SrSn5Te6 (#12) by HSE06 -> unit-cell edge length a 7.873 Å, unit-cell edge length b 13.64 Å, c-axis lattice parameter 7.870 Å, crystal density 6.029 g/cm3, average nearest-neighbour interatomic distance 3.172 Å, lattice angle β of the conventional cell 109.5 °
K3BP2 (#15) by WC -> hole effective mass (harmonic mean over directions) 1.140 m_e
MnBO3 (#167), in the YbBO3 lattice by r2SCAN -> average nearest-neighbour interatomic distance 1.566 Å, ⟨d_NN⟩ (Mn site, 6-fold coordination) 2.214 Å
rhombohedral LaGaO3, external pressure of 3 GPa by HSE06 -> unit-cell edge length a 5.504 Å, c-axis lattice parameter 13.25 Å, crystal density 7.354 g/cm3, average nearest-neighbour interatomic distance 2.053 Å, shortest Ga nearest-neighbour distance 1.967 Å, longest Ga bond length in the first coordination shell 1.967 Å; vs lab value: LaGaO3 (high-temperature, LaAlO3 type, R-3c) at ambient pressure: a = 5.579, c = 13.54 Å (high-temperature phase, hexagonal axes); LaGaO3 (perovskite, Pnma) at ambient pressure: density 7.208 g/cm³ (from unit-cell volume)
Al2SSe2 (#71) by WC -> volume 20 Å3/atom
PtRh3Cu2Al10 (#38) by PBEsol -> electronic DOS in a window of about ±0.4 eV centered on the Fermi energy 0.287 states/eV per atom
calcite-type FeBO3 (R-3c) by r2SCAN -> hole effective mass (harmonic mean over directions) 1.042 m_e, largest local magnetic moment (spin contribution) 4.109 μ_B; vs lab value: ordered moment 4.7 μB (for Fe, 77 K)
Cd3SeTe2 (#119) by LDA -> volume 31 Å3/atom
FePSe (#14), +0.75% [001] uniaxial strain by GAM (remark: doubtful: the gap is so narrow that the bands may be inverted) -> conduction-band effective mass 2.21 m_e
Mn2SbN (#187) by r2SCAN+rVV10 (remark: not the ground state; doubtful: it includes the strain energy of another functional's geometry) -> E_form 0.0 eV atom⁻¹
Zr3NbFe2 (#123) by r2SCAN+rVV10 -> volume 17 Å3/atom
C6H6N2O2Te (P-1) by LDA -> conduction-band effective mass 1.99 m_e
α-PbO2-type SnO2 (Pbcn), -3% biaxial strain in the (100) plane by DSH -> calculated bandgap 4.2 eV; vs lab value: SnO2 (Pbcn): band gap 3.74 eV (film, optical transmission)
WMoO4 (#38) by r2SCAN+rVV10 -> crystal density 8.319 g/cm3, average nearest-neighbour interatomic distance 2.027 Å, unit-cell edge length a 2.821 Å, unit-cell edge length b 9.985 Å, c-axis lattice parameter 4.873 Å, ⟨d_NN⟩ (O site, 3-fold coordination) 2.036 Å
Sr4CaCu (P4/mmm) by PBEsol -> E_form 0.0 eV atom⁻¹
IrNi5CuAg (#71) by r2SCAN (remark: doubtful: it includes the strain energy of another functional's geometry) -> E_form 0.2 eV atom⁻¹
CSe2 (#136), external pressure of 3 GPa by optB86b-vdW -> conduction-band effective mass 0.66 m_e
SrPb3V2O8 (Amm2) by r2SCAN -> E_form -2.1 eV atom⁻¹
ScAgSe2 (#164), under biaxial strain of +2.25% in the (10-10) plane by mBEEF -> hole effective mass (harmonic mean over directions) 0.310 m_e, E_strain -2.548 meV/atom, mean biaxial stress (tension positive) -0.508 GPa
Ru2Ni4CoCu (#21) by PBEsol -> Debye temperature Θ_D from the average sound velocity 494.9 K
W4ReMo3Sn4 (#38), under biaxial strain of +1.5% in the (100) plane by HSE06 -> calculated bandgap 0.0 eV
Hf4Co2NiPt (Pm), at 10 GPa by r2SCAN -> longest Ni bond length in the first coordination shell 2.682 Å, volumetric change -5.069 %
C12H9NOS2 (#14), external pressure of 2 GPa by r2SCAN+D3(BJ) -> unit-cell edge length a 6.692 Å, unit-cell edge length b 6.704 Å, c-axis lattice parameter 21.31 Å, crystal density 1.719 g/cm3, average nearest-neighbour interatomic distance 1.202 Å, shortest H nearest-neighbour distance 1.072 Å
Sc3PTe2 (C2/c) by PBEsol -> volume 22 Å3/atom
CrCo3 (#139) by PBEsol+SOC (remark: doubtful) -> net magnetization 0.4 μB per atom
Ag2SiSe3 (#14) by PBEsol -> conduction-band effective mass 0.12 m_e
Ag3Al5 (#8), under biaxial strain of -2% in the (001) plane by HSE06 -> volume 16 Å3/atom
PbSnCdSe3 (#11) by PBEsol -> hole effective mass (harmonic mean over directions) 0.414 m_e
Ce2PdRh5B2 (I4/mmm) by optPBE-vdW -> electronic DOS in a window of about ±0.2 eV centered on the Fermi energy 1.450 states/eV per atom, spin polarization near the Fermi level 89.62 %, largest local magnetic moment (spin contribution) 0.542 μ_B
SnHg3STe3 (#156) by r2SCAN -> volume 34 Å3/atom
γ-WO3 by r2SCAN -> volume 14 Å3/atom; vs lab value: volume 13.22 Å³/atom (diffraction)
AgAuIn4 (Ama2) by r2SCAN (remark: doubtful) -> electronic DOS in a window of about ±0.4 eV centered on the Fermi energy 0.324 states/eV per atom